monoclinic CsI<sub>2</sub> (C2/m) was studied in DFT (PBEsol), where its Voigt–Reuss–Hill shear modulus equals 2.98 GPa, its E<sub>Hill</sub> equals 7.96 GPa, its Poisson's ratio from the Hill-averaged bulk and shear moduli equals 0.337, its v<sub>L</sub> (polycrystal) equals 1.747 km s⁻¹, its transverse sound velocity v<sub>t</sub> of the polycrystalline aggregate equals 0.867 km s⁻¹ and its θ<sub>D</sub> from the mean sound velocity equals 76.61 K.
Within TASK, a neutral selenium vacancy (site 2 of 2) in monoclinic MgCd<sub>4</sub>Se<sub>2</sub>Te<sub>3</sub> (Cm) (30-atom host supercell) is found to have a calculated largest E<sub>g</sub> near the Fermi energy of 1.373 eV and a calculated HOMO-LUMO gap of 1.373 eV.
monoclinic BGe<sub>5</sub>N<sub>8</sub> (Cc) (mid pair) was studied in r2SCAN+D3(BJ)-ATM (remark: doubtful: the cell, or its vacuum, may be too small for this result), where its pair interaction energy (negative = attractive) equals -0.784 eV.
Within r2SCAN+SOC, tetragonal Mg<sub>4</sub>Ag<sub>5</sub>Zn(1 1 0) surface (P4/mmm) (film thickness 9.2 Å) is found to have an electron work function of 4.1 eV.
Within hybrid DFT (HSE06), monoclinic CdZnSSe (Pm) is found to have a calculated minimum direct band gap of 2.024 eV. Measurements on Cd0.5Zn0.5S0.5Se0.5 (wurtzite, P63mc) find a band gap of 2.43 eV (film, 300 K, optical transmission).
orthorhombic Ga<sub>5</sub>Al<sub>2</sub>N<sub>7</sub> (Imm2) was studied in DFT (r2SCAN), where its formation energy equals -0.9 eV/atom.
A neutral indium-on-palladium antisite defect in tetragonal PdIn<sub>2</sub> (I4/mcm) (supercell size: 24 atoms, chemical potential limit: Pd-rich) was studied in PET-OMat-S (machine-learned potential), where its formation enthalpy equals 2.1 eV.
trigonal Cd<sub>2</sub>HgSe<sub>2</sub>Te(11-20) surface (P3m1) (film thickness 6.6 Å) was studied in r2SCAN+D3(BJ), where its calculated minimum direct band gap equals 1.548 eV.
tetragonal Hf<sub>4</sub>GaSi (I422) was studied in DFT (r2SCAN), where its V/N equals 19 Å^3/atom.
ZrTiN (Pmmn) was studied in r2SCAN+SOC, where its formation energy equals -1.4 eV/atom.
Ti4Ag5Au (Amm2) was studied in DFT (PBEsol), where its V/N equals 17 Å^3/atom.
Within HSEsol, In8AsP2Sb5 (Cm) (remark: doubtful: it includes the strain energy of another functional's geometry) is found to have an E<sub>mix</sub> (ref. In<sub>8</sub>P<sub>3</sub>Sb<sub>5</sub> and In<sub>8</sub>As<sub>3</sub>Sb<sub>5</sub>, both Cm) of 0.209 meV/atom.
Ga4AlAsSb4 (Imm2) was studied in DFT (PBEsol), where its calculated HOMO-LUMO gap equals 0.194 eV and its calculated largest E<sub>g</sub> near the Fermi energy equals 0.203 eV.
Within DFT (LDA), orthorhombic Mg<sub>2</sub>ZnSn<sub>5</sub>O<sub>8</sub> (Pmm2) is found to have an effective mass of electrons of 0.53 m_e.
A neutral In interstitial in CsYIn2Br6 (R3) (30-atom cell) was studied in hybrid DFT (HSE06), where its calculated largest E<sub>g</sub> near the Fermi energy equals 2.652 eV, its calculated HOMO-LUMO gap equals 0.068 eV, its net magnetic moment of the simulation cell (spin only) equals 1 μB and its maximum spin magnetic moment on a single atom equals 0.161 μB.
tetragonal InAlPo<sub>2</sub> (I4/mcm) was studied in DFT (PBEsol), where its formation energy equals -0.2 eV/atom.
Au substituting for Sn in A15 Nb3Sn (Pm-3n) (1 in 8) was studied in DFT (r2SCAN), where its DOS within ~0.4 eV of E<sub>F</sub> equals 1.070 states/eV per atom.
Within WC, a neutral copper vacancy (8-fold site) in hexagonal ZrCu<sub>5</sub> (P6/mmm) (36-atom host supercell) is found to have a DOS within ~0.4 eV of E<sub>F</sub> of 0.651 states/eV per atom.
rhombohedral Ba<sub>6</sub>Mo<sub>3</sub>WO<sub>18</sub> (R3) was studied in DFT (r2SCAN), where its V/N equals 15 Å^3/atom.
rhombohedral Zr<sub>2</sub>AlN(11-20) surface (R-3m) (film thickness 9.6 Å) was studied in optPBE-vdW (remark: doubtful: it includes the strain energy of another functional's geometry), where its E<sub>surf</sub> equals 1.9 J/m².
A gallium dopant on a silicon site in tetragonal CeMo<sub>2</sub>CSi<sub>2</sub> (P4/mmm) (1 in every 8 substituted) was studied in DFT (PBEsol), where its substitution energy E<sub>sub</sub> equals 0.5 eV.
Within hybrid DFT (HSE06), Mn substituting for Ni in ZrNiInSe3 (Cmcm) (1 in 6) is found to have a maximum spin magnetic moment on a single atom of 4.296 μB.
A tin dopant on a phosphorus site in tetragonal CsMg<sub>4</sub>PAs<sub>2</sub> (P4/mmm) (1 in every 4 substituted) was studied in Hartree-Fock, where its net magnetic moment of the simulation cell (spin only) equals 1 μB and its maximum spin magnetic moment on a single atom equals 0.403 μB.
An arsenic dopant on a sulfur site (next to 3 Ca and 3 Sb) in rhombohedral Ca<sub>3</sub>Sb<sub>2</sub>S<sub>4</sub>Te<sub>2</sub> (R-3m) (1 in every 16 substituted) was studied in BEEF-vdW, where its substitution energy E<sub>sub</sub> equals 2.0 eV.